compound, symmetry, method, result, expt.
cubic CsRbS, F-43m, vdW-DF-cx, density 3.39 g/cm³; energy above competing phases 39 meV/atom, -
orthorhombic FeAsO4, Pnma, r2SCAN+U+rVV10, formation energy -1.5 eV per atom, "FeAsO4 (P21/c): formation enthalpy = -899 kJ/mol (298.15 K, calorimetry)"